Simulation summary

1. Sr₂Rh₂Al (space group No. 15): DFT-r2SCAN mean atomic volume 23.1 Å3/atom
2. L12 YAl₃ (space group No. 221): DFT-r2SCAN mean atomic volume 19.1 Å3/atom
3. Ag₅Cl₇ (space group No. 2): r2SCAN+rVV10 mean atomic volume 22.4 Å3/atom
4. Mg₂Al₂Te₂Se₃ (space group No. 164): rev-vdW-DF2 mean atomic volume 26.3 Å3/atom
5. GdZn3N3 (space group P63/mmc): DFT-r2SCAN mean atomic volume 12.5 Å3/atom
6. Hf2ZnN (space group P63/mmc): r2SCAN+rVV10 mean atomic volume 15.4 Å3/atom
7. Hf2GaC (space group P63/mmc): DFT-r2SCAN mean atomic volume 16.2 Å3/atom
8. AsSe₂ (space group No. 164): r2SCAN+rVV10 mean atomic volume 23.2 Å3/atom
9. Na₂Si₂S₅ (space group No. 63): r2SCAN+rVV10 mean atomic volume 22.8 Å3/atom [observed: volume = 23.18 Å³/atom (diffraction)]
10. pyroxene-type BiGaO₃: r2SCANh mean atomic volume 13.8 Å3/atom
11. CaIr2Al10 (space group Cmcm): DFT-r2SCAN mean atomic volume 16.2 Å3/atom
12. AgSb₂F₁₂ (space group No. 2): DFT-r2SCAN mean atomic volume 14.5 Å3/atom [observed: volume = 14.65 Å³/atom (diffraction)]